DFT results

| Crystal | Space group | Theory | Result | observed |
|---|---|---|---|---|
| PaPuMoO6 | P-31c | r2SCAN+U | net magnetic moment 0.78 μB per atom | - |
| Mg2NbGa4 | I4/mmm, #139 | r2SCAN | reflectance (450 nm) 54 %; reflectance (550 nm) 46 %; reflectance (633 nm) 45 %; reflectance (650 nm) 45 % | - |
| Pd8AlP2 | C2/m, #12 | r2SCAN | permittivity at 633 nm (ε1) -4.3; permittivity at 633 nm (ε2) 18 | - |
| B2 LaMg | - | r2SCAN | interband ε2 (3 eV) 9.4; interband ε2 (5 eV) 4.1 | - |
| AgAs2Br | P3m1, #156 | r2SCAN+rVV10 | computed least direct gap 1.24 eV | - |
| AgGaP2Se6 | Pbca, #61 | r2SCAN+rVV10 | nearest neighbours (P–Se) 2.14 Å; nearest neighbours (Ga–Se) 2.40 Å; nearest neighbours (Ag–Se) 2.60 Å | - |
| Fe2CoInN | P4/mmm, #123 | r2SCAN | computed band gap 0.00 eV | - |
| Ba(AsF6)2 | P-1, #2 | r2SCAN+rVV10 | electron mass (at 27° from [111]) 0.85 m_e; electron mass (at 24° from b) 0.89 m_e; electron mass (at 9° from [11−1]) 1.0 m_e | - |
| MnInTiSe3 | P2_1/m, #11 | r2SCAN shifted to the HSE06 gap | refractive index at 589 nm (at 38° from c) 3.82; refractive index at 589 nm (along b) 4.06; refractive index at 589 nm (at 24° from a) 4.24 | - |
| Zr2PdAl2 | P4/mbm | r2SCAN | volume 18.4 Å³ per atom | - |
| MnNiCu2 | P4/mmm | r2SCAN | reflectance (450 nm) 60 %; reflectance (550 nm) 60 %; reflectance (633 nm) 62 %; reflectance (650 nm) 62 % | - |
| Ba2Pt6AlGe | C2/m | r2SCAN | wavelength (dip in reflectance) 700 nm; reflectance (dip in reflectance) 49 % | - |
| BiAsTe3 | P2_1/m, #11 | r2SCAN shifted to the HSE06 gap with spin–orbit coupling | refractive index at 589 nm (along b) 4.95; refractive index at 589 nm (at 39° from c) 5.00; refractive index at 589 nm (at 30° from a) 5.34 | - |
| MnRhIr6 | P4/mmm, #123 | r2SCAN | volume 14.0 Å³ per atom | - |
| Ca8CuZn2 | Cm | r2SCAN | field gradient Vzz (Cu) -1.92 ×10²¹ V/m²; field gradient's asymmetry (Cu) 0.65; quadrupole coupling size (Cu) 10.2 MHz; highest NQR line (Cu) 5.45 MHz; field gradient Vzz (Zn) -1.76 ×10²¹ V/m²; field gradient's asymmetry (Zn) 0.43 | - |
| Ti5Mn4Pd | P4/mmm, #123 | r2SCAN | shear modulus 71.7 GPa; Young's modulus 181 GPa; Poisson ratio 0.26; density 6.77 g/cm³; hydrostatic bulk modulus 125 GPa; universal anisotropy index 0.29 | - |
| BaAmVO4 | I4mm, #107 | r2SCAN+U | formation energy -2.92 eV per atom | - |
| GaCr(BO3)2 | R-3, #148 | r2SCAN+U shifted to the HSE06 gap | onset of direct absorption at 1 per μm 5.15 eV; computed onset above band gap 0.10 eV; onset of direct absorption at 10 per μm 5.56 eV; direct absorption at 589 nm 0.00 per μm; efficiency of an ideal solar cell 0.5 μm thick by direct absorption 0.0 % | - |
| half-Heusler MnPdSb | F-43m | r2SCAN | electrons per atom (filled shells, Mn 3d) 5.5; band centre from the Fermi level (filled shells, Mn 3d) -3.27 eV; electrons per atom (filled shells, Pd 4d) 9.4; band centre from the Fermi level (filled shells, Pd 4d) -3.75 eV; electrons per atom (filled shells, Sb 5s) 1.7; band centre from the Fermi level (filled shells, Sb 5s) -9.77 eV | - |
| MgNiCm2O6 | R-3, #148 | r2SCAN+U | quadrupole coupling size (Ni) 2.26 MHz; highest NQR line (Ni) 1.13 MHz; field gradient Vzz (O) 9.50 ×10²¹ V/m²; field gradient's asymmetry (O) 0.21; quadrupole coupling size (O) 5.88 MHz; highest NQR line (O) 1.75 MHz | - |
| CaScIn | Pnma, #62 | r2SCAN | reflectance (450 nm) 49 %; reflectance (550 nm) 60 %; reflectance (633 nm) 58 %; reflectance (650 nm) 58 % | - |
| Sc2Cu2Ag | P4/mbm | r2SCAN | unscreened plasma energy of free electrons 3.66 eV; least unscreened plasma energy over polarisations 3.28 eV; lowest plasmon 11.59 eV; plasmonic quality −ε1/ε2 at 633 nm 0.62; sunlight absorbed by an opaque piece 38 %; daylight through a 10 nm film 41 % | - |
| Pb(PF6)2 | P-4m2, #115 | r2SCAN+rVV10 | hole mass (in the ab plane) 1.6 m_e; hole mass (along c) 39 m_e | - |
| MnCmGe2O7 | Cmme, #67 | r2SCAN+U | hole mass (along b) 2.5 m_e; hole mass (along c) 6.5 m_e; hole mass (along a) 9.7 m_e | - |
| Ni2Al9 | P21/c | r2SCAN | shear modulus 60.6 GPa; Young's modulus 154 GPa; Poisson ratio 0.27; density 3.66 g/cm³; hydrostatic bulk modulus 112 GPa; universal anisotropy index 0.32 | - |
| CuInP2Se6 | P-31c, #163 | HSE06 | computed band gap 1.27 eV | - |
| Ti2MnGa2 | P4/mbm | r2SCAN | site moments (Ti) -0.62 μB; site moments (Mn) 3.52 μB; site moments (Ga) -0.04 μB | - |
| MgAl2Te2Se2 | P1 | r2SCAN+rVV10 shifted to the HSE06 gap | refractive index at 589 nm (at 20° from a) 2.53; refractive index at 589 nm (at 13° from b) 2.57; refractive index at 589 nm (at 47° from c) 2.59 | - |
| C10H8MnN14 | P-1, #2 | r2SCAN+rVV10 | field gradient Vzz (Mn) -1.69 ×10²¹ V/m²; field gradient's asymmetry (Mn) 0.87; quadrupole coupling size (Mn) 13.5 MHz; highest NQR line (Mn) 3.64 MHz | - |
| NbWRh6 | P-6m2, #187 | r2SCAN | states at Fermi level with spin-orbit coupling 0.61 per eV per atom; cohesive energy with spin-orbit coupling 6.11 eV/atom | - |
| La4SbAsTe2 | P2/m | r2SCAN+rVV10 | plasma frequency 3.37 eV; rms Fermi velocity 5.68 ×10⁵ m/s; resistivity times mean free path 25.8 ×10⁻¹⁶ Ω m²; lowest plasma frequency 3.23 eV; highest plasma frequency 3.49 eV; resistivity times mean free path along best axis 24.1 ×10⁻¹⁶ Ω m² | - |
| anti-B-sesquioxide-type Mg3N2 | - | HSE06 | computed least direct gap 2.66 eV; computed band gap with spin-orbit coupling 2.66 eV | Mg3N2 (Ia-3): band gap = 2.8 eV; Mg3N2 (anti-bixbyite, Ia-3): band gap = 2.8 eV |